Calculated properties

## Ba2CdB2O6 (C2/m), +3% uniaxial strain along [010], other dimensions held
PBEsol results
remark: without LO-TO splitting
highest phonon wavenumber at q = 0 (without LO–TO splitting): 1203 1/cm

## AuCu2Zn (Pmmm)
r2SCAN results
formation energy per atom: -0.09 eV atom⁻¹

## Pt8NiPd (P4/m), +1.6% biaxial strain in the (001) plane, other dimensions held
r2SCAN results
remark: doubtful: the run may have ended in a false, metastable or unconverged electronic or spin state
density of electronic states g(E) within roughly 0.2 eV on either side of the Fermi level: 1.385 states/eV per atom
spin polarization around the Fermi energy: -24.69 %
largest atomic spin magnetic moment: 1.103 Bohr magnetons
strain energy Es: 12.00 meV atom⁻¹

## Y5Te (P4/mmm)
PBEsol results
elastic modulus C44: 35.63 GPa
isotropically averaged Drude plasma energy: 2.614 eV
in-plane Drude plasma frequency: 2.528 eV
c-axis unscreened plasma energy: 2.779 eV
orientationally averaged ρλ figure of merit: 17.02 10⁻¹⁶ Ω m²
resistivity–mean free path product in the basal plane: 16.99 10⁻¹⁶ Ω m²

## HgO (P63mc), on the lattice of CdO
PBEsol results
density of electronic states g(E) within roughly 0.2 eV on either side of the Fermi level: 0.100 states/eV per atom

## LaIr (P63/mmc)
MS-PBEl results
cell volume per atom: 24.7 A^3/atom

## Sc2Se3 (Pnma)
HSE06 results
cell volume per atom: 21.4 A^3/atom

## ordered LiBa0.5Ca0.5P (P-3m1)
PBEsol results
B0: 48 GPa

## ZnIn2Te4 (I-4), on the lattice of CdIn2Te4
PBEsol results
average distance from each atom to its closest neighbor: 2.718 angstrom
average Zn-site bond length (4 nearest neighbors): 2.674 angstrom

## YIrPO (P4/nmm)
PBEsol results
cell volume per atom: 15.2 A^3/atom

## OsGaAl (I4mm)
r2SCAN+rVV10 results
cell volume per atom: 13.8 A^3/atom

## ordered SnSi1.5Ge0.5C2 (I-4m2)
MACE-MPA-0 (machine-learned potential) results
lowest zone-centre optic mode frequency (negative when imaginary): 74.08 1/cm

## CaTiB4 (P6/mmm)
WC results
formation energy per atom: -0.64 eV atom⁻¹

## cotunnite (PbCl2) (Pnma), at 8 GPa
PBEsol results
computed Eg^dir: 3.716 eV
measured: PbCl2 (orthorhombic, Pnma) at ambient pressure: band gap 4.88 eV (298 K)

## Zr2MoPt (Fm-3m)
LDA results
formation energy per atom: -0.59 eV atom⁻¹

## BaGa2Se4 (I4/m)
r2SCAN results
effective mass of electrons: 0.71 m_0

## ordered K0.5Li0.5TlO (Cm)
MACE-MPA-0 (machine-learned potential) results
lowest zone-centre optic mode frequency (negative when imaginary): 49.12 1/cm

## Ti2Nb2Ru (R-3m)
r2SCAN+rVV10 results
formation energy per atom: -0.22 eV atom⁻¹

## Ti3Au (P4/mmm)
LDA (VWN) results
density of electronic states g(E) within roughly 0.2 eV on either side of the Fermi level: 1.045 states/eV per atom
Fermi-surface average of vF: 2.017 10⁵ m/s

## YSc3Cu4 (P4/mmm)
HSE06 results
density of electronic states g(E) within roughly 0.2 eV on either side of the Fermi level: 0.509 states/eV per atom

## Al4NAs2P (P3m1)
GFN1-xTB (tight binding) results
elastic modulus C44: 20.22 GPa
Poisson's ratio (Voigt–Reuss–Hill average): 0.334
theoretical Vickers hardness (Hv, empirical model): 4.083 GPa
polycrystalline P-wave velocity: 5.764 km/s
polycrystalline transverse sound velocity: 2.880 km/s
θD from the mean sound velocity: 358.8 K

## CuSeO3 (P21/m), on the lattice of AgSeO3
r2SCAN results
total magnetic moment per atom: 0.20 μ_B/atom
measured: unstrained CuSeO3 (Pnma): saturation moment per atom 0.14 μB (powder, magnetometry)

## Al6Si5 (R-3c), -2.4% biaxial strain in the (0001) plane
HSE06 results
remark: without LO-TO splitting
highest phonon wavenumber at q = 0 (without LO–TO splitting): 462 1/cm

## Mg6SeO5 (P31m)
PET-OMAD-S+D3(BJ) (machine-learned potential) results
average κL at room temperature: 8.574 W/m·K
300 K lattice thermal conductivity (LTC) transverse to the c axis: 7.033 W/m·K
phonon thermal conductivity along the c-axis at room temperature: 11.65 W/m·K
mean κ_lat of the monoisotopic crystal at room temperature: 8.894 W/m·K

## FrAu2CuTe2 (C2/m)
r2SCAN results
remark: doubtful: two programs disagree under PBEsol
average ε∞: 7.142
static refractive index n(0) averaged over directions: 2.672

## ZnBiI (Cmcm), +1.6% uniaxial strain along [001], other dimensions held
HSE06+D3(BJ) results
computed band gap Eg: 0.42 eV

## CdPbSe2 (C2/m)
r2SCAN results
formation energy per atom: -0.66 eV atom⁻¹

## Na3GaP2O8 (C2/m)
PBEsol results
formation energy per atom: -2.24 eV atom⁻¹

## InGaAl2N4 (R-3m), -2% uniaxial strain along [0001]
HSE06 results
computed band gap Eg: 3.45 eV

## Zr3TiN (Pm-3m)
WC results
lowest zone-centre optic mode frequency (negative when imaginary): 164.8 1/cm

## Mg4CdZnS6 (P2/m)
PBEsol results
effective mass of electrons: 0.30 m_0

## quaternary Heusler CrFeCoGa (F-43m)
r2SCAN results
remark: doubtful: the cells may be in different spin or electronic states, so their differences needn't come from the stated change
density of electronic states g(E) within roughly 0.2 eV on either side of the Fermi level: 0.583 states/eV per atom
Fermi-surface average of vF: 3.228 10⁵ m/s
spin polarization around the Fermi energy: -25.36 %
largest atomic spin magnetic moment: 3.135 Bohr magnetons